Crystal, Space group, System, Theory, Remark, Result, experimental value
Ti2B2C, P63/mmc, -, r2SCAN, -, net magnetic moment μ 0.0 μ_B/atom, -
Na2MgRhH6, Fm-3m, -, r2SCAN, -, net magnetic moment μ 0.0 μ_B/atom, -
half-Heusler TiPtSn, F-43m, -, r2SCAN, -, average volume per atom 20 Å^3/atom, volume = 19.48 Å³/atom (diffraction)
HfMnCo2, Fm-3m, -, r2SCAN, -, average volume per atom 14 Å^3/atom, -
Mo3Mn3B8, Pmm2, -, r2SCAN, the magnetic order is undecided, net magnetic moment μ 0.0 μ_B/atom, -
Ti6HgTlN2, Fm-3m, -, r2SCAN, -, net magnetic moment μ 0.0 μ_B/atom, -
KSbCl6, R-3, -, PBE, -, density 2.34 g/cc; formation energy with respect to competing phases 20 meV atom⁻¹; E_coh per atom 2.59 eV per atom, -
Tc2Be3Zn, P63/mmc, -, r2SCAN, -, density 7.57 g/cc; E_coh per atom 4.50 eV per atom; Fermi-level density of states 0.456 per eV per atom, -
Nb9Ni4Ge, I4/mcm, -, r2SCAN, -, net magnetic moment μ 0.0 μ_B/atom, -
Pd5Pt4Pb, Cmmm, -, PBE, -, density 15.59 g/cc; E_coh per atom 4.46 eV per atom; Fermi-level density of states 1.62 per eV per atom, -
RbLiAgCl3, Cc, -, HSE06, -, formation energy -1.5 eV per atom, -
RbCoO2, I-42d, -, HSE06, -, largest atomic magnetic moment 2.83 μ_B; volume magnetization μ0M 0.00 T; energy change from FM to the most stable non-FM ordering -272 meV per magnetic atom, -
Li5Fe4O9, C2/m, -, r²SCAN+U, -, density 4.23 g/cc; formation energy with respect to competing phases 90 meV atom⁻¹, -
Co(IO3)3, P63, start: r²SCAN, GW (G0W0 from r²SCAN), -, calculated band gap 3.1 eV, -
Rb4RuO5, C2, -, HSE06, -, largest atomic magnetic moment 0.91 μ_B; volume magnetization μ0M 0.00 T; energy change from FM to the most stable non-FM ordering -1 meV per magnetic atom, -
Mg2TcO4, Imm2, -, PBE, -, average volume per atom 11 Å^3/atom, -
K2LaClF4, P4/mmm, -, r2SCAN, -, ε_elec from r2SCAN 2.31, -
Tl2Pt3Se4, P2/m, -, r²SCAN+rVV10, -, elastic shear modulus 17 GPa; Young's modulus 46 GPa, -
Fe4CoRh3, Im-3m, -, r2SCAN, -, largest atomic magnetic moment 3.36 μ_B; volume magnetization μ0M 2.01 T; magnitude of the spin polarisation P at the Fermi energy 71 %; energy change from FM to the most stable non-FM ordering 98 meV per magnetic atom, -
RbV2S2F, P4/mmm, -, r²SCAN+rVV10, -, average volume per atom 20 Å^3/atom, -
La2LuNiO6, P21/c, -, r2SCAN, the crystal is unstable, reaction energy for O2 evolution 0.53 eV per molecule, -
CuScTe2, P3m1, -, HSE06, -, calculated band gap 0.9 eV, -
LuOs3B2, P6/mmm, -, PBE, -, elastic shear modulus 131 GPa; Young's modulus 337 GPa, -
FeNbMo2Se8, Pmm2, -, r²SCAN+rVV10, the magnetic order is undecided, largest atomic magnetic moment 1.85 μ_B; volume magnetization μ0M 0.05 T; magnitude of the spin polarisation P at the Fermi energy 83 %; energy change from FM to the most stable non-FM ordering 1 meV per magnetic atom, -